At the PET-OMAD-S (machine-learned potential) level, Ta7Zn6 in R-3m shows a shear modulus (Hill average) of 80.08 GPa, a Young's modulus (Hill average) of 208.5 GPa, an elastic constant C11 of 290.1 GPa, an elastic constant C12 of 130.9 GPa, an elastic constant C13 of 114.1 GPa and an elastic constant C33 of 278.7 GPa.

According to PET-OMat-S (machine-learned potential), NiRhPdGa in F-43m has a shear modulus (Hill average) of 43.27 GPa, a Young's modulus (Hill average) of 120.2 GPa, an elastic constant C11 of 192.6 GPa, an elastic constant C12 of 174.0 GPa, an elastic constant C44 of 104.0 GPa and a Poisson's ratio (Hill average) of 0.389.

According to PET-OMAD-S (machine-learned potential), Ca4NiS6 in R-3c has a shear modulus (Hill average) of 25.76 GPa, a Young's modulus (Hill average) of 66.05 GPa, an elastic constant C11 of 86.43 GPa, an elastic constant C12 of 39.14 GPa, an elastic constant C13 of 26.97 GPa and an elastic constant C33 of 95.98 GPa.

According to PET-OMat-S (machine-learned potential), YMnPdGe2 in I-4m2 has a shear modulus (Hill average) of 40.60 GPa, a Young's modulus (Hill average) of 106.6 GPa, an elastic constant C11 of 142.8 GPa, an elastic constant C12 of 63.60 GPa, an elastic constant C13 of 71.18 GPa and an elastic constant C33 of 159.5 GPa.

According to PET-MAD-S 1.6 (machine-learned potential), WCu6Al5 in Cmmm has a shear modulus (Hill average) of 57.10 GPa, a Young's modulus (Hill average) of 149.5 GPa, a Poisson's ratio (Hill average) of 0.309, a longitudinal speed of sound in a polycrystal of 5.302 km/s, a transverse speed of sound in a polycrystal of 2.787 km/s and an elastic Debye temperature of 392.8 K.

According to EAM (force field), Ag4Cu5 in I4/mmm (remark: doubtful: it relaxed to a cell whose proportions differ from the given one's by over 8%) has a shear modulus (Hill average) of 28.27 GPa, a Young's modulus (Hill average) of 78.46 GPa, an elastic constant C11 of 144.7 GPa, an elastic constant C12 of 85.36 GPa, an elastic constant C13 of 116.0 GPa and an elastic constant C33 of 135.1 GPa.

At the PET-MAD-S 1.6 (machine-learned potential) level, YNbCN in P-6m2 shows a shear modulus (Hill average) of 132.9 GPa, a Young's modulus (Hill average) of 326.1 GPa, an elastic constant C11 of 372.2 GPa, an elastic constant C12 of 110.1 GPa, an elastic constant C13 of 101.2 GPa and an elastic constant C33 of 420.8 GPa.

At the PET-MAD-S 1.6+D3(BJ) (machine-learned potential) level, MgCdHg2Se4 in R3m shows a shear modulus (Hill average) of 13.80 GPa, a Young's modulus (Hill average) of 37.89 GPa, an elastic constant C11 of 72.88 GPa, an elastic constant C12 of 40.68 GPa, an elastic constant C13 of 35.31 GPa and an elastic constant C33 of 76.83 GPa.

According to DFT-r2SCAN, gamma-manganese dioxide in C2/m (remark: not the ground state) has a shear modulus (Hill average) of 78.08 GPa, a Young's modulus (Hill average) of 204.6 GPa, a largest spin moment on one atom of 2.651 μB, a Poisson's ratio (Hill average) of 0.310, a longitudinal speed of sound in a polycrystal of 7.543 km/s and a transverse speed of sound in a polycrystal of 3.959 km/s. As measured, MnO2 (P42/mnm) has an ordered moment of 2.34 μB (for Mn).

According to PET-OMat-S (machine-learned potential), LaCrC2 in Amm2 has a shear modulus (Hill average) of 43.03 GPa, a Young's modulus (Hill average) of 113.6 GPa, a Poisson's ratio (Hill average) of 0.320, a longitudinal speed of sound in a polycrystal of 5.145 km/s, a transverse speed of sound in a polycrystal of 2.647 km/s and an elastic Debye temperature of 361.7 K.

According to EAM (force field), NiAgCu6 in Pmm2 has a shear modulus (Hill average) of 25.90 GPa, a Young's modulus (Hill average) of 72.47 GPa, a highest zone-centre vibration of the computed cell of 263.0 cm⁻¹, a Poisson's ratio (Hill average) of 0.399, a longitudinal speed of sound in a polycrystal of 4.144 km/s and a transverse speed of sound in a polycrystal of 1.699 km/s.

According to SevenNet-0 (machine-learned potential), Cu8Ti3 in C2/m has a shear modulus (Hill average) of 14.07 GPa, a Young's modulus (Hill average) of 40.08 GPa, a Poisson's ratio (Hill average) of 0.424, a longitudinal speed of sound in a polycrystal of 3.759 km/s, a transverse speed of sound in a polycrystal of 1.365 km/s and an elastic Debye temperature of 196.1 K.

According to MACE-MPA-0 (machine-learned potential), Fe14CoPd in I4/mmm has a shear modulus (Hill average) of 87.32 GPa, a Young's modulus (Hill average) of 227.1 GPa, an elastic constant C11 of 259.9 GPa, an elastic constant C12 of 153.3 GPa, an elastic constant C13 of 153.7 GPa and an elastic constant C33 of 263.5 GPa.

According to rigid-ion Morse (force field), Mg2GeSiO6 in Cc has a shear modulus (Hill average) of 45.36 GPa, a Young's modulus (Hill average) of 113.8 GPa, a Poisson's ratio (Hill average) of 0.254, a longitudinal speed of sound in a polycrystal of 6.270 km/s, a transverse speed of sound in a polycrystal of 3.600 km/s and an elastic Debye temperature of 525.3 K.

According to MACE-MPA-0 (machine-learned potential), K2Zn2STeSe in Cm has a shear modulus (Hill average) of 10.82 GPa, a Young's modulus (Hill average) of 27.76 GPa, a Poisson's ratio (Hill average) of 0.282, a longitudinal speed of sound in a polycrystal of 3.127 km/s, a transverse speed of sound in a polycrystal of 1.722 km/s and an elastic Debye temperature of 185.8 K.

According to BLYP+D3, Se2S in C2 has a shear modulus (Hill average) of 10.71 GPa, a Young's modulus (Hill average) of 26.71 GPa and a Poisson's ratio (Hill average) of 0.247.

According to PET-OMat-S (machine-learned potential), CuAl3In2Se8 in P-4 has a shear modulus (Hill average) of 19.68 GPa, a Young's modulus (Hill average) of 49.20 GPa, an elastic constant C11 of 51.17 GPa, an elastic constant C12 of 26.83 GPa, an elastic constant C13 of 23.63 GPa and an elastic constant C33 of 45.56 GPa.

At the MACE-MPA-0 (machine-learned potential) level, Y5OSe4 in I4/m shows a shear modulus (Hill average) of 37.51 GPa, a Young's modulus (Hill average) of 95.77 GPa, an elastic constant C11 of 148.6 GPa, an elastic constant C12 of 44.44 GPa, an elastic constant C13 of 20.50 GPa and an elastic constant C33 of 175.2 GPa.

According to PET-MAD-S 1.6 (machine-learned potential), Pd2Ge in P4/nmm has a shear modulus (Hill average) of 31.74 GPa, a Young's modulus (Hill average) of 89.10 GPa, an energy relative to the P-62m structure of 46.21 meV/atom, a Poisson's ratio (Hill average) of 0.404, a longitudinal speed of sound in a polycrystal of 4.382 km/s and a transverse speed of sound in a polycrystal of 1.762 km/s.

According to MACE-MPA-0 (machine-learned potential), Ni6IrCo in P4/mmm has a shear modulus (Hill average) of 105.1 GPa, a Young's modulus (Hill average) of 274.5 GPa, an elastic constant C11 of 410.0 GPa, an elastic constant C12 of 119.3 GPa, an elastic constant C13 of 186.0 GPa and an elastic constant C33 of 317.8 GPa.

According to PET-MAD-S 1.6 (machine-learned potential), Na5InF8 in C2/m has a shear modulus (Hill average) of 9.95 GPa, a Young's modulus (Hill average) of 27.61 GPa, a Poisson's ratio (Hill average) of 0.388, a longitudinal speed of sound in a polycrystal of 4.192 km/s, a transverse speed of sound in a polycrystal of 1.796 km/s and an elastic Debye temperature of 246.8 K.

According to PET-OMat-S (machine-learned potential), In7GaAs4Sb4 in Pm has a shear modulus (Hill average) of 21.02 GPa, a Young's modulus (Hill average) of 54.24 GPa, a Poisson's ratio (Hill average) of 0.290, a Vickers hardness (empirical estimate) of 3.174 GPa, a longitudinal speed of sound in a polycrystal of 3.649 km/s and a transverse speed of sound in a polycrystal of 1.983 km/s.

At the PET-OMAD-S (machine-learned potential) level, tungsten mononitride in P6_3mc shows a shear modulus (Hill average) of 112.1 GPa, a Young's modulus (Hill average) of 300.5 GPa, an energy relative to the Pnma structure of 148.4 meV/atom, a Poisson's ratio (Hill average) of 0.340, a longitudinal speed of sound in a polycrystal of 5.688 km/s and a transverse speed of sound in a polycrystal of 2.803 km/s. As measured, WN (phase not stated) has a Young's modulus of 390 GPa (single crystal).

At the SevenNet-0 (machine-learned potential) level, Ni2CuIn4 in R-3m (with the lattice vectors of Ni2AuIn4) shows a shear modulus (Hill average) of 17.84 GPa, a Young's modulus (Hill average) of 48.83 GPa, an elastic constant C11 of 81.70 GPa, an elastic constant C12 of 51.42 GPa, an elastic constant C13 of 52.15 GPa and an elastic constant C33 of 83.18 GPa.

According to DFT-r2SCAN, Rb2CuAuC4 in P4/mmm has a shear modulus (Hill average) of 16.17 GPa, a Young's modulus (Hill average) of 41.93 GPa, an elastic constant C11 of 27.34 GPa, an elastic constant C12 of 15.65 GPa and an elastic constant C13 of 0.75 GPa.

According to PET-MAD-S 1.6 (machine-learned potential), Ti4InPbN2 in P-6m2 has a shear modulus (Hill average) of 62.72 GPa, a Young's modulus (Hill average) of 158.8 GPa, an elastic constant C11 of 208.7 GPa, an elastic constant C12 of 78.01 GPa, an elastic constant C13 of 65.90 GPa and an elastic constant C33 of 184.1 GPa.

According to PET-MAD-S 1.6+D3(BJ) (machine-learned potential), C10H10I4N2Pt in C2/m has a shear modulus (Hill average) of 6.36 GPa, a Young's modulus (Hill average) of 17.05 GPa and a Poisson's ratio (Hill average) of 0.340.

According to DFT-r2SCAN, Ag2InGaS4 in I-42m has a shear modulus (Hill average) of 18.31 GPa, a Young's modulus (Hill average) of 50.19 GPa, an elastic constant C11 of 76.50 GPa, an elastic constant C12 of 59.24 GPa and an elastic constant C13 of 55.61 GPa.

At the PET-MAD-S 1.6 (machine-learned potential) level, TiNbGaC in Pm shows a shear modulus (Hill average) of 107.5 GPa, a Young's modulus (Hill average) of 262.1 GPa, a Poisson's ratio (Hill average) of 0.219, a longitudinal speed of sound in a polycrystal of 6.712 km/s, a transverse speed of sound in a polycrystal of 4.027 km/s and an elastic Debye temperature of 551.1 K.

According to PET-OMat-S (machine-learned potential), HfTa2VO8 in C222 has a shear modulus (Hill average) of 53.39 GPa, a Young's modulus (Hill average) of 143.5 GPa, a Poisson's ratio (Hill average) of 0.344, a longitudinal speed of sound in a polycrystal of 5.514 km/s, a transverse speed of sound in a polycrystal of 2.689 km/s and an elastic Debye temperature of 377.9 K.

At the PET-OMat-S (machine-learned potential) level, Li2MgGeTe4 in I-4 shows a shear modulus (Hill average) of 10.91 GPa, a Young's modulus (Hill average) of 28.48 GPa, an elastic constant C11 of 33.36 GPa, an elastic constant C12 of 18.31 GPa, an elastic constant C13 of 20.38 GPa and an elastic constant C33 of 34.50 GPa.

At the PET-OMat-S (machine-learned potential) level, Mg2ScZn in I4/mmm shows a shear modulus (Hill average) of 30.77 GPa, a Young's modulus (Hill average) of 76.32 GPa, an elastic constant C11 of 92.33 GPa, an elastic constant C12 of 16.64 GPa, an elastic constant C13 of 39.96 GPa and an elastic constant C33 of 63.20 GPa.